Computed values

Within BLYP, CaIn2O4 (space group Cmcm) (+1.5% biaxial strain parallel to (100)) is found to have an average volume per atom of 14 Å³/atom.

Within PBEsol, In2SeI4 (space group I4/mmm) is found to have an average volume per atom of 38 Å³/atom.

Within rev-vdW-DF2, CsK2Br3 (space group I4/mmm) is found to have an average volume per atom of 41 Å³/atom.

CaAg2SiS4 (space group I-42m) was studied in PET-OMAD-S (machine-learned potential), where its average volume per atom equals 22 Å³/atom.

hexagonal delafossite ScCuO2 was studied in r²SCAN+D3(BJ)-ATM, where its average volume per atom equals 13 Å³/atom. Experiment gives ScCuO2 (P63/mmc) a volume of 12.78 Å³/atom (11 K, diffraction).

Ni4TeS3 (space group Pm) (+0.75% uniaxial strain along [100]) was studied in rVV10, where its average volume per atom equals 18 Å³/atom.

RbAg2YCl6 (space group R-3) was studied in r²SCAN+SOC, where its average volume per atom equals 32 Å³/atom.

Within r²SCAN, RhCdIn (space group Imma) is found to have an average volume per atom of 21 Å³/atom.